crystal; symmetry; case; experimental value; method; remark; atomic volume [Å³/atom]
Al3BN2P2; P-4m2; -; -; DFT-PBEsol; -; 12.8
monoclinic ordered Ga0.25Al0.25In0.5As; P2/m, #10; -; -; DFT-HSE06; -; 21.8
monoclinic AuGeAs2; C2/m, #12; at 10 GPa; -; r2SCAN+SOC; -; 18.1
triclinic NaAgHgSiSeTe3; P1, #1; -; -; DFT-PBEsol; -; 29.2
K2NiF4-type dicalcium silicate; -; -; Ca2SiO4 (P21/c): volume = 12.24 Å³/atom (diffraction); r2SCAN+D4; -; 10.5
CuAg3Br4Cl4; C2/m; -; -; DFT (LDA); doubtful; 22.6
monoclinic Ta2WN3 (tantalum tungsten nitride); Cm, #8; -; -; BEEF-vdW; -; 10.8
monoclinic ordered Sn0.25Si0.75; P2/m, #10; -; -; r2SCAN50+SOC; -; 22.8
monoclinic ZrSiN2O; Cc, #9; -; -; DFT-r2SCAN; -; 15.4
CsAuMgTe2; Cmme; -; -; DFT-PBEsol; -; 34.4
monoclinic CsHSe; P21/m, #11; -; -; DFT-PBEsol; -; 32.3
trigonal BaSi2; P-3m1; -1.5% biaxial strain in the (10-10) plane; unstrained BaSi2 (P-3m1): volume = 25.20 Å³/atom (diffraction); DFT-PBEsol; -; 23.9
wurtzite zinc telluride; -; -; volume = 27.59 Å³/atom (diffraction); r2SCAN+D3(BJ); -; 27.7
rhombohedral CsRb2YI6 (cesium rubidium yttrium iodide); R3, #146; -; -; DFT-r2SCAN; -; 54.3
trigonal In5AlP4As2; P3m1, #156; -; -; DFT-r2SCAN; -; 25.7
rhombohedral ordered Ba0.5Sr0.5I0.5Cl1.5; R3m, #160; -; -; SevenNet-l3i5 (machine-learned potential); -; 36.5
trigonal Mg2Y3In intermetallic; P-3m1, #164; -; -; MS-PBEl; -; 27.3
cubic Sm2Rh6BC; Fm-3m, #225; -; -; DFT-PBEsol; -; 14.5
tetragonal IrPt4 intermetallic; I4/m, #87; -; -; DFT-HSE06; -; 14.9
Zr2Si2SeS; P4mm; -; -; DFT-r2SCAN; -; 18.1
tetragonal BeAu2 intermetallic; I4/mmm, #139; -; -; PET-OMat-S (machine-learned potential); -; 14.6
orthorhombic ordered Na0.25Li1.75O; Imm2, #44; -; -; DFT-PBEsol; -; 10.1
Na5H4F; C2/m; -; -; DFT-PBEsol; -; 13.4
rhombohedral ordered In0.4Ga0.6P0.8Sb0.2; R3m, #160; +0.8% biaxial strain in the (0001) plane; -; DFT-r2SCAN; -; 24.4
rhombohedral ordered MgS0.5Se0.5; R-3m, #166; +1% biaxial strain in the (0001) plane; -; DFT-PBEsol; -; 19.0
hexagonal Mg3Pd2Ag3 intermetallic; P-62m, #189; -; -; AM05; -; 16.8
trigonal HfTi2SiC4; P3m1, #156; -0.8% biaxial strain in the (0001) plane; -; r2SCAN+D3(BJ)-ATM; -; 12.8
TeAsCl; P63mc; -; -; HSE06+D3; -; 26.8
MgZn2Ge3; Cmmm; -; -; OFR2; -; 17.1
orthorhombic K4Ca2Cd2BiSb3; Fmm2, #42; -; -; PET-MAD-S 1.6 (machine-learned potential); -; 35.1
orthorhombic MnCo intermetallic; Pmma, #51; +0.5% biaxial strain in the (001) plane; -; DFT-PBEsol; -; 10.1
Sc3Ag2Zn; P4/mmm; -; -; DFT (LDA); -; 18.2